First-principles data

tetragonal Al4AsS3 [I4/mmm, tetragonal], +3.6% strain along [001], no Poisson relaxation / DFT-HSE06 / lowest ω_opt(Γ) (< 0 if imaginary) -124.1 cm-1
orthorhombic Sc2NiAl [Pmm2, orthorhombic] / HISS / lowest ω_opt(Γ) (< 0 if imaginary) 85.19 cm-1
rhombohedral Rb3SbTe3 [R3m, rhombohedral] / MACE-MPA-0 (machine-learned potential) / lowest ω_opt(Γ) (< 0 if imaginary) 35.96 cm-1
hexagonal BiSeCl [P63mc, hexagonal] / vdW-DF-cx / lowest ω_opt(Γ) (< 0 if imaginary) 24.59 cm-1
NbAs2 [C2/m] / DFT-PBEsol / lowest ω_opt(Γ) (< 0 if imaginary) 131.6 cm-1
trigonal Ge3N4 [P31c, trigonal], +2.4% strain along [11-20], no Poisson relaxation / DFT-r2SCAN / lowest ω_opt(Γ) (< 0 if imaginary) 119.3 cm-1 / ⟨ε∞⟩ 4.879 / isotropically averaged refractive index n(λ → ∞) 2.209 [experimental value: unstrained Ge3N4 (Fd-3m): refractive index 2.4 (Brillouin scattering combined with laser ultrasonics)]
orthorhombic VGa [Cmcm, orthorhombic], +1.5% (001) biaxial strain / GAM / lowest ω_opt(Γ) (< 0 if imaginary) 38.81 cm-1
trigonal Ca2CdTe3 [P-3m1, trigonal] / r2SCAN+D4 / lowest ω_opt(Γ) (< 0 if imaginary) 56.21 cm-1 / ⟨ε∞⟩ 7.309 / isotropically averaged refractive index n(λ → ∞) 2.704 / signed birefringence (nε − nω) -0.045